Calculations on the (110) surface of NiCuAl2 (P4/mmm) (8.2 Å film) with DFT (PBEsol) yield an E_vac − EF of 4.79 eV.
With rVV10, we obtain for a two-dimensional structure of NbTe4W (Cm) (1 layer) an E_vac − EF of 5.07 eV.
Calculations on an ordered Hf0.5Zr0.5C(10-10) slab (R-3m) (5.7 Å film) with DFT (PBE) yield an E_vac − EF of 3.95 eV.
Calculations on the (110) surface of WAlAs (I4mm) (11.6 Å film) with DFT (PBEsol) yield an E_vac − EF of 4.19 eV.
Calculations on the (100) surface of TiRuO4 (Cmmm) (12.9 Å film) with DFT (PBEsol) yield an E_vac − EF of 5.81 eV.
With DFT (PBEsol), we obtain for a K2NiF4-type CrO4Sr2(001) slab (6.3 Å film) an E_vac − EF of 2.54 eV.
With DFT-LDA, we obtain for a (0001) slab of CoNi2 (about 12 Å thick ({111} on the underlying cubic axes)) an E_vac − EF of 5.29 eV.
Calculations on a ThCr2Si2-type As2BaNi2(101) slab (11.6 Å film) with DFT (PBE) yield an E_vac − EF of 4.11 eV.
Measurements on PdSe2 (puckered pentagonal layered, Pbca) find a work function of 4.88 eV (film, 20 layers, Kelvin probe force microscopy). With PBE+rVV10L, we obtain for a PdSe2(001) slab (Pa-3) (12.5 Å film) an E_vac − EF of 4.98 eV.
Calculations on the (001) surface of Ti2NbN3 (Immm) (18.2 Å film) with DFT (PBE) yield an E_vac − EF of 3.38 eV.
Calculations on an AsBiInSb(11-20) slab (R3m) (4.1 Å film) with DFT-LDA yield an E_vac − EF of 4.44 eV.
Calculations on a CNTiV(110) slab (P4/mmm) (8.3 Å film) with DFT (PBEsol) yield an E_vac − EF of 3.69 eV.
With RPBE, we obtain for a (110) slab of Ag2LaMg (about 10 Å thick (on the ordered crystal's own axes), with Ca for the outermost La) an E_vac − EF of 2.17 eV.
With WC, we obtain for an IrPtSi2(100) slab (Pmn21) (3.5 Å film) an E_vac − EF of 4.73 eV.
Calculations on a (110) slab of MgPd (about 9 Å thick, with Al for the outermost Mg) with DFT (PBE) yield an E_vac − EF of 4.77 eV.
Calculations on a two-dimensional structure of HfS4V (C2/m) (1 layer) with DFT (PBEsol) yield an E_vac − EF of 5.86 eV.